Calculated properties

Mo5Si3 in I4/mcm, on the lattice of Mo5Ge3; r²SCAN; N(E) within ~0.4 eV of E_F: 0.637 states/eV per atom
disilicon dinitride oxide in Cmc2₁; PBE+D3(BJ); calculated minimum direct band gap: 5.053 eV
HfV₂TiSi₈ in Cm; MACE-MPA-0 (machine-learned potential); atomic volume: 14.1 Å³ per atom
niobium nitride in Fm-3m; PBE+rVV10L; atomic volume: 10.7 Å³ per atom; vs measured: volume = 10.57 Å³/atom (diffraction)
LiAgS2 in Pnnm; PET-OMAD-S (machine-learned potential); lowest zone-centre optic mode frequency (negative when imaginary): 50.17 cm⁻¹
ZrTi₆N₇ in C2/m; SCAN (remark: doubtful: it includes the strain energy of another functional's geometry); formation enthalpy: -1.95 eV/atom
AgCuAl₃ in P3m1; PET-OMat-S (machine-learned potential); elastic stiffness constant C44: 20.83 GPa
Ba₂Sr₂Ni₃F₁₄ in P-62m; PBE+U; cell length a: 6.963 Å; cell parameter along the c axis: 7.370 Å
hR3-calcium disilicide; r²SCAN (remark: without LO-TO splitting); ω_max(Γ): 425 cm⁻¹; vs measured: CaSi2 (layered Zintl phase, R-3m): highest zone-centre phonon = 415 cm⁻¹ (powder, Raman spectroscopy)
ZrTa₂VN₄ in Cmmm, P = 3 GPa; r²SCAN (remark: doubtful); net spin moment: 0.00 Bohr magnetons per atom
VCrN₂ in P6₃/mmc; PET-OMat-S (machine-learned potential); formation enthalpy: -0.90 eV/atom
bismuth-IV, -0.8% isotropic strain within the (001) plane; GGA-PBEsol; largest Bi–ligand distance in the first coordination shell: 3.671 Å; lattice strain Δd/d_0 of the (001) planes: 0.753 %